Calculations on BaSnS$_{2}$ (P2$_{1}$/c) (-1% uniaxial strain along [010]) with DFT (r2SCAN) yield a volume per atom of 29.5 Å³/atom. In experiments on unstrained BaSnS2 (P21/c), the volume is 28.57 Å³/atom (diffraction). Calculations on B2 MgY (Pm$\bar{3}$m) with DFT (r2SCAN) yield a N(E) within ~0.2 eV of E$_{F}$ of 1.135 states/eV per atom and a Fermi-surface average of v$_{F}$ of 3.455 10⁵ m/s. Calculations on BiGeSbTe4 (#160) (uniaxial strain ε = -1.2% along [1-100]) with rev-vdW-DF2 yield a c lattice constant of 41.54 angstrom, a mass density of 6.837 g/cm^3, a mean nearest-neighbour distance of 3.012 angstrom, a minimum first-shell coordination distance d$_{min}$ of Bi of 3.081 angstrom, a first-shell Bi bond distance (max.) of 3.219 angstrom and an average strain perpendicular to the loading direction of 0.398 %. With DFT-PBEsol, we obtain for MnFeNi$_{2}$ (Pmmm) (+2% biaxial strain in the (001) plane, other dimensions held) a magnetization M of 0.00 μ_B/atom. With GFN1-xTB (tight binding), we obtain for HfSi$_{3}$C$_{4}$ (P3m1) (at 3 GPa) a volume per atom of 12.3 Å³/atom. Calculations on LuInGa$_{2}$O$_{6}$ (R3) with DFT-PBEsol yield a computed E$_{g}$ of 2.52 eV. Calculations on YInGaN$_{3}$ (C2/m) with DFT (r2SCAN) yield an average electron effective mass of 0.14 m0. Calculations on NbVO5 (Cm) with GW (G₀W₀@PBE) yield a computed E$_{g}$^dir of 3.485 eV. With DFT (LDA), we obtain for ordered In0.5Ga0.5AlO3 (#8) a hole conductivity effective mass (directional harmonic mean) of 1.028 m0. Calculations on HfZr2Nb2N5 (R3m) (+0.5% uniaxial strain along [0001]) with DFT (r2SCAN) yield a computed E$_{g}$ of 0.00 eV. With DFT-PBEsol, we obtain for BaNb3O6 (R3m) (-1% uniaxial strain along [0001]) a volume per atom of 12.1 Å³/atom. Measurements on unstrained BaNb3O6 (R3m) find a volume of 13.19 Å³/atom (diffraction). With GFN1-xTB (tight binding), we obtain for titanium monoxide (TiO) (Pm$\bar{3}$m) a volume per atom of 11.0 Å³/atom. Experiment gives TiO (Fm-3m) a volume of 9.11 Å³/atom (diffraction). With MACE-MPA-0 (machine-learned potential), we obtain for Re$_{2}$CuAl (Pmmm) a volume per atom of 14.1 Å³/atom. Calculations on cubic lead titanate (Pm$\bar{3}$m) with DFT-PBE yield a volume per atom of 12.5 Å³/atom. Experimentally, PbTiO3 (P4mm) has a volume of 12.68 Å³/atom (298 K, diffraction). With GFN1-xTB (tight binding), we obtain for Al$_{4}$P$_{2}$AsSb (P$\bar{4}$2m) a volume per atom of 22.2 Å³/atom. Calculations on CoCu3 (R-3m) (-1.5% biaxial strain in the (11-20) plane) with DFT-PBEsol yield a magnetization M of 0.37 μ_B/atom.